Simulation summary

Within MS2, ordered Cs0.5K0.5Cl (R-3m, rhombohedral) (+0.5% (0001) biaxial strain) is found to have a total energy per atom referenced to zero strain of 0.005 meV atom⁻¹ and an avg. in-plane stress (+ = tension) of 0.102 GPa.

Within GGA-PBE, NbTiSr2O6 (P4/mmm, tetragonal) (+1.5% uniaxial strain parallel to [100]) is found to have a volume of 13.0 Å³/atom.

ordered InP0.5As0.5 (Pmn21, orthorhombic) (under +2.25% shear between [010] and [001]) was studied in HSE06, where its calculated direct band gap equals 0.904 eV.

When ZnS (P63mc) is measured, the band gap is 3.91 eV (2H, 2 K, gap at Gamma). Within HSE06@PBE, wurtzite ZnS (P63mc, hexagonal) is found to have a calculated direct band gap of 3.457 eV.

Within HSE06@PBE, ordered InGa0.5Al0.5O3 (R3, rhombohedral) is found to have a calculated bandgap energy of 3.76 eV.

Within MACE-MPA-0 (machine-learned potential), ordered Mg0.5Zn0.5Al2Te4 (F-43m, cubic) is found to have a v_L (polycrystal) of 3.755 km/s, a transverse wave speed c_T in a polycrystalline solid of 1.859 km/s and an elastic-constant Debye temperature T_D of 202.7 K.

Within GGA-PBE, HfRbCsCl6 (F-43m, cubic) is found to have a lowest zone-centre optic mode frequency (negative when imaginary) of 18.88 cm⁻¹, an orientationally averaged electronic relative permittivity ε_r,∞ of 2.717, a n_∞ (orientational average) of 1.649 and an optical anisotropy Δn (n_e − n_o) of 0.000.

Within GGA-PBE, Al2LuLaO6 (P4/mmm, tetragonal) (P = 3 GPa) (remark: doubtful) is found to have a hole effective mass (harmonic mean over directions) of 0.898 mₑ.

Experiment gives PbCsCl3 (Pm-3m) a bulk modulus of 20.5 GPa (cubic perovskite, 323 K, adiabatic, from single-crystal constants, pulse ultrasonic elastic constants). Within PET-OMAD-S (machine-learned potential), alpha-PbCsCl3 is found to have a B_0 of 25 GPa.

ordered Sn0.5Ge0.2Si0.3 (R3m, rhombohedral) (-1.5% uniaxial strain parallel to [0001]) was studied in GGA-PBE, where its volume equals 28.6 Å³/atom.

hexagonal VB2 (-2% (0001) biaxial strain) was studied in MACE-MPA-0 (machine-learned potential), where its lowest zone-centre optic mode frequency (negative when imaginary) equals 447.9 cm⁻¹.

Experimentally, GaAuLi2 (F-43m) has a volume of 14.81 Å³/atom (diffraction). Within GGA-PBEsol, GaAuLi2 (F-43m, cubic) is found to have a volume of 14.5 Å³/atom.

Within GGA-PBE, ordered PbHf0.5Zr0.5O3 (Pmm2, orthorhombic) (using the Pb2HfTiO6 cell parameters) is found to have a m_e* of 0.32 mₑ.

Co6NbW (P-6m2, hexagonal) was studied in GGA-PBEsol, where its volumetric mass density equals 11.59 g cm⁻³, its average nearest-neighbor distance equals 2.452 Å, its a equals 5.066 Å, its c equals 4.062 Å and its mean W-site bond distance (CN = 12) equals 2.533 Å.

As measured, Ga2Te3 (F-43m) has a band gap of 1.3 eV. Ga2Te3 (Cc, monoclinic) was studied in LDA (remark: doubtful: the k-points may have missed a band edge, or a crossing of bands), where its calculated bandgap energy equals 0.57 eV.

NbHfCaCsO6 (F-43m, cubic) was studied in MACE-MPA-0 (machine-learned potential) (remark: without LO-TO splitting), where its highest Γ-point phonon frequency equals 791 cm⁻¹.